Calculations on Ba2LaNbO6 (space group C2/m) (+1.5% biaxial strain in the (010) plane) with PET-OMat-S (machine-learned potential) yield an average volume per atom of 16.9 Å³/atom. In experiments on unstrained Ba2LaNbO6 (C2/m), the volume is 15.61 Å³/atom (300 K, diffraction).
With rigid-ion Morse (force field), we obtain for ilmenite-type magnesium metastannate (space group R-3, No. 148) (under uniaxial strain of +0.75% in the [0001] direction) an average volume per atom of 11.5 Å³/atom.
Calculations on SnGeSi2O8 (space group C2/m) with rigid-ion Morse (force field) yield a Hill shear modulus of 134.2 GPa, a Hill Young's modulus EH of 347.2 GPa, a Poisson's ratio (Hill) of 0.293, an isotropic aggregate VP of 9.128 km/s, a polycrystalline shear wave velocity of 4.940 km/s and a Debye temperature from elastic wave velocities of 776.5 K.
Calculations on rhombohedral GeSi5N8 (space group R-3m, No. 166) (-3% biaxial (0001) strain at constant perpendicular cell length) with GFN1-xTB (tight binding) yield a strain energy per atom of 32.56 meV per atom and an average of the two in-plane principal stresses (tension taken as positive) of -20.25 GPa.
Calculations on orthorhombic Fe5Co2 intermetallic (space group Fmmm, No. 69) with DFT-PBE yield an average volume per atom of 11.5 Å³/atom.
With DFT-PBEsol, we obtain for cubic SnS2 (stannic sulfide) (space group Fd-3m, No. 227) (+1% equibiaxial strain in (001)) a computed E_gap of 0.93 eV. Experiment gives unstrained SnS2 (P-3m1) a band gap of 2.28 eV (single crystal, 300 K, indirect, XPS and IPES).
Calculations on rhombohedral CaZnSeTe (space group R3m, No. 160) with GLLB-SC (remark: doubtful) yield a harmonic average of the effective mass of holes over crystal directions of 0.406 m₀.
With DFT-PBE, we obtain for monoclinic PtPd3Si4 (platinum palladium silicide) (space group Pm, No. 6) a ⟨dNN⟩ (Pd site, 10-fold coordination) of 2.685 angstrom.
Calculations on monoclinic LaGd3O6 (lanthanum gadolinium oxide) (space group Pm, No. 6) with DFT-PBE (remark: doubtful) yield an effective mass of electrons of 5.49 m₀.
With DFT-PBE, we obtain for trigonal GeZn2O3 (space group P3m1, No. 156) an enthalpy of formation of -1.28 eV/atom.
Calculations on monoclinic CsNaH2O2 (space group Pm, No. 6) with MACE-MPA-0 (machine-learned potential) (remark: doubtful: it relaxed to a cell whose proportions differ from the given one's by over 8%) yield a lowest zone-center optical phonon frequency (negative if imaginary) of 55.79 cm^-1.
Calculations on ZrGeO4 (space group I-4m2) with PET-OMAD-S (machine-learned potential) yield a single-crystal elastic constant C44 of 41.02 GPa, a Poisson's ratio (Hill) of 0.360, an isotropic aggregate VP of 7.024 km/s, a polycrystalline shear wave velocity of 3.283 km/s and a Debye temperature from elastic wave velocities of 475.3 K.
With DFT-PBE, we obtain for monoclinic Ga3AlSbAs3 (space group Cm, No. 8) an average volume per atom of 25.2 Å³/atom.
With DFT-PBE, we obtain for trigonal RuPdIrSi6 (ruthenium palladium iridium silicide) (space group P3m1, No. 156) (remark: doubtful: it includes the strain energy of another functional's geometry) an enthalpy of formation of -0.31 eV/atom.
Calculations on EuTe (space group Fm-3m) with PET-OMat-S (machine-learned potential) yield an average volume per atom of 35.2 Å³/atom. In experiments on it, the volume is 35.68 Å³/atom (diffraction).
Calculations on tetragonal TlAlSe2 (thallium aluminum selenide) (space group I4/mcm, No. 140) with DFT (LDA) yield a Hill shear modulus of 19.40 GPa, a Hill Young's modulus EH of 49.96 GPa, a single-crystal elastic constant C11 of 58.65 GPa, a single-crystal elastic constant C12 of 23.95 GPa and a single-crystal elastic constant C13 of 23.16 GPa.
With DFT (LDA), we obtain for β-tin Si (space group I41/amd) a DOS within ~0.2 eV of EF of 0.352 states/eV per atom and a Fermi-surface average of vF of 12.57 10⁵ m/s.
Calculations on monoclinic Ta3Nb3C2N4 (space group Cm, No. 8) with DFT-PBEsol yield an average volume per atom of 10.6 Å³/atom.
With DFT-PBE, we obtain for alpha-silver orthovanadate an effective mass of electrons of 1.25 m₀.
Calculations on rhombohedral BaFe2HfO6 (barium iron hafnium oxide) (space group R3, No. 146) (+2% biaxial (10-10) strain at constant perpendicular cell length) with DFT-PBE (remark: doubtful) yield an effective mass of electrons of 4.61 m₀.
With DFT-PBEsol, we obtain for monoclinic Zn2SnGeN4 (space group Pc, No. 7) a unit-cell edge length a of 5.335 angstrom, a lattice parameter b of 6.582 angstrom, a cell length c of 5.629 angstrom, a theoretical density of 6.354 g/cc, a mean nearest-neighbor separation of 1.946 angstrom and a β (conventional cell) of 90.08 degrees.
With DFT-PBEsol, we obtain for monoclinic InGaAl2SbAs3 (space group Pm, No. 6) (at 3 GPa) a unit-cell edge length a of 7.126 angstrom, a lattice parameter b of 4.095 angstrom, a cell length c of 7.124 angstrom, a theoretical density of 4.953 g/cc, a mean nearest-neighbor separation of 2.487 angstrom and a shortest Al–neighbor distance in the first coordination shell of 2.454 angstrom.
Calculations on tetragonal Na2La2Si3O10 (space group I4/mmm, No. 139) with DFT (r2SCAN) yield an enthalpy of formation of -2.95 eV/atom.
With DFT-PBEsol, we obtain for rhombohedral InGa2AlO6 (indium gallium aluminum oxide) (space group R3, No. 146) (sheared by +2.25% between the [0001] and [11-20] axes) a strain energy per atom of 1.256 meV per atom and a shear stress τ of 1.740 GPa.